Simulation summary

Ti2RhPdGa2 (P-6m2) was studied in HSE06, where its calculated Eg equals 0.0 eV.
Within HLE17, TiTaPtAl5 (No. 123) is found to have a calculated Eg of 0.0 eV.
Within r²SCAN0, BiPSe2I2 (No. 6) is found to have a calculated Eg of 2.0 eV.
Within PBEsol, Al3Sn (No. 221) is found to have a calculated Eg of 0.0 eV.
Within HSE06, Sc2HfVO (P4/mmm) (on the lattice of Sc2HfNbO) is found to have a calculated Eg of 0.0 eV.
Within BLYP, Sn2SSe (Cm) (remark: doubtful: it relaxed to a cell whose proportions differ from the given one's by over 8%) is found to have a calculated Eg of 0.6 eV.
Within r²SCAN+D3(BJ)-ATM, MgZnSc4O8 (R3m) (on the lattice of MgZnGa4O8) is found to have a calculated Eg of 4.4 eV.
Within HSEsol, Y2ScInO (No. 123) is found to have a calculated Eg of 0.0 eV.
ZnCdSi2P3As (No. 1) was studied in PBEsol, where its calculated Eg equals 1.3 eV.
Within r2SCAN, IrAs2 (iridium diarsenide) (No. 14) (on the lattice of CoAs2) is found to have a calculated Eg of 1.2 eV. When unstrained IrAs2 (P21/c) is measured, the optical gap is 1.0 eV (300 K, direct, approximate).
Within DD-RSH-CAM, KGaSiS4 (No. 82) is found to have a calculated Eg of 5.3 eV.
Within HSE06, Hf3TiCN2 (No. 107) is found to have a calculated Eg of 0.0 eV.
Within r²SCAN0, δ-gallium selenide (No. 186) (-1% uniaxial strain along [1-100]) is found to have a calculated Eg of 2.7 eV. When GaSe (P63mc) is measured, the band gap is 3.5 eV (film, 1 layer, 77 K, scanning tunnelling spectroscopy).
ordered In0.5Ga0.5As (No. 8) was studied in LDA, where its calculated Eg equals 0.0 eV. Experimentally, In0.5Ga0.5As (alloy, F-43m) has a band gap of 0.75 eV.
CaWO4 (calcium tungstate) (No. 141) was studied in PBEsol, where its calculated Eg equals 4.3 eV.
Within r²SCAN+rVV10, SiH3Cl (monochlorosilane) (No. 36) (at 4 GPa) is found to have a calculated Eg of 5.4 eV.